Calculated properties

compound  symmetry  case  measured  method  remark  result
Ca5MgS6  C2/m  -  -  r²SCAN  -  lowest optical phonon at the zone centre (negative if imaginary) 147.4 cm⁻¹; mean electronic relative permittivity 4.664; long-wavelength refractive index (mean over directions) 2.160
TiZrN  Cmmm  -  -  GGA-PBEsol  -  longitudinal speed of sound in a polycrystal 7.582 km/s; transverse speed of sound in a polycrystal 4.301 km/s; elastic Debye temperature 592.9 K
Ti2SiGe  Cmmm  -  -  HSE12  -  calculated band gap 0.00 eV
WCu3  Pm-3m  on the lattice of WRu3  -  N12  doubtful; without LO-TO splitting  top optical phonon 132 cm⁻¹
La2AsTe  P4/mmm  -  -  HSE  -  lowest optical phonon at the zone centre (negative if imaginary) 63.56 cm⁻¹
monoclinic hafnia  P2_1/c  -2% biaxial strain in the (010) plane  unstrained HfO2 (P21/c): volume = 11.53 Å³/atom (diffraction)  GGA-PBEsol  -  volume 11.0 Å³ per atom
SnGe4C  I-4m2  -  -  SOGGA  -  volume 20.2 Å³ per atom
PtRhTi  P6_3/mmc  -  -  HSE12s  -  calculated band gap 0.00 eV
PSF3  Pmn21  at 1.5 GPa  -  HSE06+D3  without LO-TO splitting  top optical phonon 964 cm⁻¹
Zr4NiGa  I422  -  -  WC  -  density of states within about 0.2 eV of the Fermi level 1.169 states/eV per atom
AuCaBa2  P4/mmm  on the lattice of Ba2SrAu  -  GGA-PBEsol  -  density of states within about 0.2 eV of the Fermi level 1.094 states/eV per atom; mean Fermi velocity 3.128 10⁵ m/s; Drude plasma energy (mean over directions) 3.023 eV; Drude plasma energy (in the basal plane) 3.056 eV; Drude plasma energy (along c) 2.957 eV; resistivity times mean free path, ρλ (mean over directions) 20.37 10⁻¹⁶ Ω m²
Cu3Ga  Pm-3m  -  -  r²SCAN  -  lattice constant a 3.649 Å; density 8.901 g/cm³; mean distance to the nearest neighbour 2.580 Å; mean distance from Cu to its 12 nearest neighbours 2.580 Å
InBiO2S  P4mm  -  -  GGA-PBEsol  -  energy of formation -1.18 eV per atom
LiKSe  P-6m2  -  -  GGA-PBEsol  -  hole mass (harmonic mean over directions) 0.938 m_e; shear modulus (Hill average) 16.07 GPa; Young's modulus (Hill average) 39.59 GPa; elastic constant C11 58.97 GPa; elastic constant C12 18.81 GPa
Lu2Cu2S2TeSe  Cm  -  -  r²SCAN  without LO-TO splitting  top optical phonon 274 cm⁻¹
AlGaMn4  Cmmm  -1.2% biaxial strain in the (001) plane  -  r²SCAN+rVV10  -  volume 11.1 Å³ per atom
AlInSc2N4  P2/m  -  -  r²SCAN  -  lattice constant a 5.373 Å; lattice constant b 3.164 Å; lattice constant c 5.479 Å; density 5.445 g/cm³; mean distance to the nearest neighbour 2.183 Å; β of the conventional cell 109.6 °
InGa7Se6S2  P3m1  at 1.5 GPa  -  rVV10  -  lowest optical phonon at the zone centre (negative if imaginary) 16.37 cm⁻¹
PtHfSi  Imm2  -  -  rSCAN  -  density of states within about 0.2 eV of the Fermi level 0.496 states/eV per atom
CoNiTe2O2  P4mm  -2.4% biaxial strain in the (001) plane  -  GGA-PBEsol  -  strain normal to the (001) plane 3.187 %
Zn3PbSTe3  R3m  -  -  HLE17  -  calculated smallest direct gap 0.973 eV
Mg2Cd2SSe3  Amm2  -  -  PET-MAD-S 1.6 (machine-learned potential)  -  volume 26.6 Å³ per atom
alpha′-Ag3In  Pm-3m  +3.6% shear strain between [110] and [001]  -  WC  doubtful  energy relative to the unstrained cell 1.182 meV/atom
Ni2Zr2Ca  I4/mmm  on the lattice of CaZr2Ir2  -  rev-vdW-DF2  -  density of states within about 0.2 eV of the Fermi level 0.859 states/eV per atom